DFT results

Hf2ZrTi2N5 [I4/mmm]
functional: vdW-DF
near-Fermi-level density of states (DOS, window half-width ≈ 0.2 eV): 0.382 states/eV per atom

InGa4AlAs6 [P3m1]
functional: GFN1-xTB (tight binding)
V/N: 24 Å3/atom

WTi2ReS8 [P-6m2]
functional: GGA-PBE
maximum spin magnetic moment on a single atom: 0.371 μB

AlScGaN3 [I4mm]
functional: GGA-PBE
directionally averaged hole effective mass (harmonic mean): 0.331 m_e

Mg3PAs [Pmm2], (001) in-plane biaxial strain of +2%
functional: LDA
theoretical Eg: 0.9 eV

Cu3TeS3Cl [R3m], (0001) in-plane biaxial strain of +1%
functional: r²SCAN
remark: doubtful
directionally averaged hole effective mass (harmonic mean): 0.854 m_e

HfZr4N5 [R-3m]
functional: PET-OMat-S (machine-learned potential)
remark: without LO-TO splitting
maximum zone-center phonon frequency (no LO-TO splitting): 511 cm⁻¹

wurtzite CdO [P6_3mc], (11-20) in-plane biaxial strain of +2%
functional: PET-OMat-S (machine-learned potential)
remark: without LO-TO splitting
maximum zone-center phonon frequency (no LO-TO splitting): 419 cm⁻¹
measured: unstrained CdO (rocksalt, Fm-3m): highest zone-centre phonon = 262 cm⁻¹ (infrared measurements)

cubic CdS [F-43m], (001) in-plane biaxial strain of -1.5%, no out-of-plane cell relaxation
functional: GGA-PBE
wavenumber of the lowest-lying optical phonon at the Brillouin zone centre (negative if imaginary): 229.7 cm⁻¹

Lu2GaAlO6 [R3]
functional: GGA-PBEsol
electron effective mass m*: 0.39 m_e

LuAl3O6 [R3]
functional: MACE-MPA-0 (machine-learned potential)
Voigt–Reuss–Hill shear modulus: 101.2 GPa
aggregate Young's modulus Y (VRH): 258.2 GPa
elastic stiffness c11: 368.8 GPa
elastic stiffness c12: 161.2 GPa
elastic stiffness c13: 97.53 GPa
elastic stiffness c33: 303.0 GPa

TiO2 [P4_2/nmc]
functional: GGA-PBE
theoretical Eg: 2.5 eV
measured: TiO2 (anatase, I41/amd): band gap = 3.3 eV (powder, UV-vis diffuse reflectance)

Rh2CdSn [Fm-3m], on the lattice of Rh2CuSn
functional: WC
near-Fermi-level density of states (DOS, window half-width ≈ 0.2 eV): 0.548 states/eV per atom
Fermi-surface average of vF: 4.098 10⁵ m/s

FeB-type HfSi [Pnma], under uniaxial strain of -2% in the [100] direction
functional: rev-vdW-DF2
V/N: 17 Å3/atom
measured: unstrained HfSi (Pnma): volume = 16.97 Å³/atom (diffraction)

Al5BN6 [P3m1]
functional: HSEsol
theoretical direct band gap: 5.525 eV

W4S3Se5 [P3m1]
functional: r2SCAN+rVV10
V/N: 20 Å3/atom

Ba3TaTi2O9 [P4/mmm], under uniaxial strain of -4.5% in the [100] direction
functional: GGA-PBEsol
remark: doubtful
near-Fermi-level density of states (DOS, window half-width ≈ 0.4 eV): 0.191 states/eV per atom

Sr2GaVO6 [Fm-3m]
functional: WC
remark: doubtful
directionally averaged hole effective mass (harmonic mean): 1.171 m_e

SrZn2Sb2 [P-3m1], pressurized to 6 GPa
functional: GGA-PBE
remark: doubtful
near-Fermi-level density of states (DOS, window half-width ≈ 0.2 eV): 0.044 states/eV per atom

ZnO [P6_3/mmc]
functional: LDA (VWN)
theoretical direct band gap: 0.642 eV
measured: ZnO (hexagonal, P63mc): band gap = 3.35 eV

ZB GaAs, under uniaxial strain of +2% in the [110] direction
functional: RPBE
remark: doubtful: the gap is so narrow that the bands may be crossed or inverted
theoretical Eg: 0.0 eV
measured: unstrained GaAs (zincblende, F-43m): band gap = 1.5 eV

Nb4CN3 [P-3m1]
functional: PET-MAD-S 1.6 (machine-learned potential)
V/N: 11 Å3/atom

SnSi3 [R-3m]
functional: GGA-PBEsol
V/N: 23 Å3/atom

scheelite-type NaLaW2O8 [I-4], under uniaxial strain of +3% in the [001] direction
functional: GGA-PBE
a-axis lattice constant: 5.384 angstrom
lattice parameter c: 12.09 angstrom
volumetric mass density: 6.233 g/cc
nearest-neighbor distance averaged over all atoms: 1.934 angstrom
shortest Na–neighbor distance in the first coordination shell: 2.611 angstrom
largest Na–ligand distance in the first coordination shell: 2.614 angstrom

In6PAs4Sb [R3]
functional: mBJ
theoretical direct band gap: 0.419 eV

MgAl2ZrO6 [R32]
functional: B3LYP
theoretical direct band gap: 5.673 eV

GaAlN2 [P3m1], (0001) in-plane biaxial strain of -0.5%
functional: BLYP
theoretical Eg: 2.6 eV

HfZr4CN4 [Imm2]
functional: LDA
remark: doubtful: it includes the strain energy of another functional's geometry
heat of formation: -2.2 eV/atom

NaLiMn4S8 [F-43m]
functional: r²SCAN
magnetization M: 1.0 μ_B/atom

RbMgF3 [Pm-3m], fixed CsMgF3 cell
functional: GGA-PBEsol
theoretical Eg: 6.5 eV

ZnSiO3 [Pnma]
functional: GGA-PBEsol
volumetric mass density: 5.647 g/cc
nearest-neighbor distance averaged over all atoms: 1.836 angstrom
a-axis lattice constant: 4.919 angstrom
b lattice parameter: 7.010 angstrom
lattice parameter c: 4.825 angstrom
minimum Zn–neighbor distance d_min: 1.995 angstrom
measured: ZnSiO3 (ilmenite, R-3): density = 5.253 g/cm³ (X-ray density, powder X-ray diffraction)

ZnNi2O4 [Cmcm]
functional: LDA
remark: not the ground state; doubtful
near-Fermi-level density of states (DOS, window half-width ≈ 0.4 eV): 0.564 states/eV per atom
ΔE relative to I41/a: 89.50 meV/atom